compound; symmetry; system; observed; method; result
nickel trialuminide; R-3m; uniaxial strain ε = +1.5% along [0001]; -; DFT-r2SCAN; "near-Fermi-level density of states (DOS, window half-width ≈ 0.2 eV) 0.308 states/eV per atom; ⟨v_F⟩ 7.124 10⁵ m/s; elastic strain energy 1.522 meV atom⁻¹; tension-positive uniaxial stress 2.330 GPa"
SrGa2; P6/mmm; -4.5% uniaxial strain along [1-100]; -; DFT-r2SCAN; "near-Fermi-level density of states (DOS, window half-width ≈ 0.2 eV) 0.375 states/eV per atom; ⟨v_F⟩ 6.245 10⁵ m/s; tension-positive uniaxial stress -6.171 GPa"
HfZrTi2Si4; Pm; +0.5% equibiaxial strain in (001); -; DFT-PBE; "near-Fermi-level density of states (DOS, window half-width ≈ 0.2 eV) 0.294 states/eV per atom; elastic strain energy 0.625 meV atom⁻¹; average in-plane stress (σ_xx + σ_yy)/2 (tensile > 0) 1.303 GPa"
fcc palladium; -; -; shear modulus = 43 GPa (polycrystal, 298 K, coarse-grained, ultrasonic), Young's modulus = 123 GPa (fcc), C11 = 234.1 GPa, C12 = 176.1 GPa (0 K, low-temperature limit); DFT-PBEsol; "near-Fermi-level density of states (DOS, window half-width ≈ 0.2 eV) 2.139 states/eV per atom; ⟨v_F⟩ 2.979 10⁵ m/s; VRH shear modulus G 53.96 GPa; E_Hill 149.0 GPa; c11 248.8 GPa; c12 187.3 GPa"
FeCoB2; Pmn2_1; +1% equibiaxial strain in (001); -; DFT-PBE; "near-Fermi-level density of states (DOS, window half-width ≈ 0.2 eV) 0.609 states/eV per atom; near-E_F spin polarization -67.18 %; maximum local spin moment 1.188 μB"
CuRu3Al2; P-3m1; same cell size and shape as NbRu3Al2; -; PBE+SOC; near-Fermi-level density of states (DOS, window half-width ≈ 0.2 eV) 1.236 states/eV per atom
lanthanum titanium trioxide; P3m1; -; LaTiO3 (orthorhombically distorted perovskite, Pnma): ordered moment = 0.46 μB (for Ti, neutron scattering); DFT-PBEsol; "near-Fermi-level density of states (DOS, window half-width ≈ 0.2 eV) 0.514 states/eV per atom; near-E_F spin polarization 92.12 %; maximum local spin moment 0.763 μB"
MnFeGa; P63/mmc; -; -; DFT-r2SCAN; "near-Fermi-level density of states (DOS, window half-width ≈ 0.2 eV) 0.386 states/eV per atom; near-E_F spin polarization -2.04 %; maximum local spin moment 3.411 μB"